Computed values

Within r2SCAN+SOC, a (100)-oriented ZnRh₂Ta surface (space group No. 139) (8.1 Å thick layer) is found to have a DOS within ~0.2 eV of E_F of 0.718 states/eV per atom.
Co substituting for Al (next to 8 Al and 4 Ti) in TiAl2 (space group I41/amd) (1 in 16) was studied in r2SCAN, where its energy of substitution equals 0.6 eV.
Pd-site Ag (AgPd) (4-fold site) in ZnPd₃Y₂Si₄ (space group No. 115) (site fraction 1/12) was studied in r2SCAN, where its DOS within ~0.4 eV of E_F equals 0.303 states/eV per atom.
Within vdW-DF-cx, a neutral Se vacancy (site 2 of 4) in WVS2Se2 (space group P1) (24-atom cell) is found to have a DOS within ~0.4 eV of E_F of 0.476 states/eV per atom.
La₂Si₂O₇ (space group No. 96) was studied in r2SCAN, where its mean electronic dielectric constant ε_∞ equals 3.347, its isotropically averaged refractive index n(λ → ∞) equals 1.829 and its extraordinary minus ordinary refractive index equals -0.041. In the lab, La2Si2O7 (phase not stated) shows a refractive index of 1.762 (at 589 nm, greatest principal value).
TaHf₂S₃Se₃ (space group No. 156) was studied in v2-sregTM, where its DOS within ~0.4 eV of E_F equals 0.273 states/eV per atom.
A neutral Cd vacancy (VCd) (site 2 of 2) in Cd₄BeTe₅ (space group No. 44) (30 atoms per supercell) was studied in r2SCAN, where its mean radial displacement of the defect's first coordination shell (positive outward) equals -0.199 Å and its maximum host-atom displacement Δr_max equals 0.311 Å.
Within WC, a (101̄0)-oriented RuTa₂N₃ surface (space group No. 189) (13.3 Å thick layer) is found to have a DOS within ~0.2 eV of E_F of 0.637 states/eV per atom.
A neutral Rh antisite on the Cu site (RhCu) (next to 12 Cu) in Cu₇Rh (space group No. 225) (32 atoms per supercell) was studied in r2SCAN, where its DOS within ~0.4 eV of E_F equals 0.590 states/eV per atom.
NbRbCl₆ (space group No. 166) was studied in PET-MAD-S 1.6 (machine-learned potential), where its c44 equals 7.08 GPa and its Poisson's ratio (Voigt–Reuss–Hill average) equals 0.314.
Within r2SCAN, Ge₃Si₃N₈ (space group No. 143) is found to have a computed maximum gap around the Fermi energy of 3.934 eV and a computed HOMO-LUMO energy gap ΔE_HL of 3.934 eV.
Nb substituting for Ge in A15 Mo3Ge (space group Pm-3n) (1 in 8) was studied in HSE06, where its DOS within ~0.4 eV of E_F equals 0.436 states/eV per atom.
Within r2SCAN, LaAlB2O6 (space group R-3) is found to have a computed maximum gap around the Fermi energy of 5.237 eV and a computed HOMO-LUMO energy gap ΔE_HL of 5.237 eV.
Within PBEsol, F-site O (OF) (site 1 of 3) in InZnF₅ (space group No. 15) (site fraction 1/20) (remark: doubtful) is found to have a computed maximum gap around the Fermi energy of 2.528 eV.
Within rVV10, an atomically thin sheet of NiMn₂O₈ (space group No. 147) (1-layer slab) is found to have a largest local magnetic moment (spin contribution) of 1.296 μB.
Al₄Cu₃Ag₂Ti (space group No. 8) was studied in PBEsol, where its DOS within ~0.4 eV of E_F equals 0.515 states/eV per atom.
Within HSE06, a (101̄1)-oriented Cu₃Ag₂ surface (space group No. 166) (7.0 Å thick layer) is found to have an E_vac − E_F of 4.1 eV.
Within HSEsol+SOC, a (001)-oriented BiPtS surface (space group No. 198) (9.4 Å thick layer) is found to have an E_vac − E_F of 4.8 eV.
Within HSE06, a (100)-oriented SnCrO₄ surface (space group No. 119) (5.7 Å thick layer) is found to have a computed band-gap energy of 0.4 eV.
MgBaF₄ (space group No. 63) was studied in PBEsol, where its computed band-gap energy equals 7.1 eV. Measurements on MgBaF4 (Cmc21) find an optical gap of 9.5 eV (absorption onset from transmission and excitation spectra).
Neutral interstitial As (Asᵢ) in Al₂Ga₂PAs₃ (space group No. 42) (40-site supercell, all Δμ = 0 relative to the elemental phases) was studied in HSE06 (remark: doubtful: it includes the strain energy of another functional's geometry), where its energy of formation equals 4.0 eV.
a (100)-oriented PtCoFe₂ surface (space group No. 119) (3.6 Å thick layer) was studied in BEEF-vdW, where its E_vac − E_F equals 4.6 eV.
A sheet of SnO2 (space group P-3m1) (2 layers) was studied in optB88-vdW, where its effective mass of electrons equals 0.30 mₑ.
Within HSE06, Ru2Co (space group P-6m2) is found to have a DOS within ~0.2 eV of E_F of 0.535 states/eV per atom, a spin polarisation of the electronic states near the Fermi level of -20.28 % and a largest local magnetic moment (spin contribution) of 2.213 μB.